We ran PBEsol on AuLaS2 (#58) and found that its calculated band gap is 1.39 eV.
Experiment gives unstrained BeS (F-43m) a band gap of 5.5 eV. When wurtzite BeS (+2% biaxial strain in the (0001) plane, other dimensions held) is calculated with DD-RSH-CAM, the calculated band gap is 5.45 eV.
As measured, TiS2 (P-3m1) has a band gap of 0.3 eV (give or take 0.1, an indirect gap, at an unstated temperature, by angle-resolved photoemission, on a nearly stoichiometric sample). When TiS2 (#136) is calculated with HISS (remark: doubtful), the calculated band gap is 0.63 eV.
When Al2IrRh (#225) is calculated with LDA, the calculated band gap is 0.00 eV.
When SmNi2P2 (Fmmm) (+3% biaxial strain in the (001) plane) is calculated with PBEsol+DMFT (remark: 4f levels left out), the calculated band gap is 0.00 eV.
We ran HSEsol on GeSi6C (#160) and found that its calculated band gap is 0.00 eV.
When Li2RbH3 (#139) is calculated with HSE06, the calculated band gap is 3.78 eV.
When WNb3 (#225) is calculated with HSE06, the calculated band gap is 0.00 eV.
We ran PBEsol on CdZnBa (#12) and found that its calculated band gap is 0.00 eV.
When ZnCd4SSe4 (Imm2) is calculated with GW (G₀W₀@r²SCAN), the calculated band gap is 1.63 eV.
We ran HSE06 on MgHfO3 (R-3) and found that its calculated band gap is 6.77 eV.
We ran HSE06 on PtPdSr2Ge6 (#38) and found that its calculated band gap is 0.00 eV.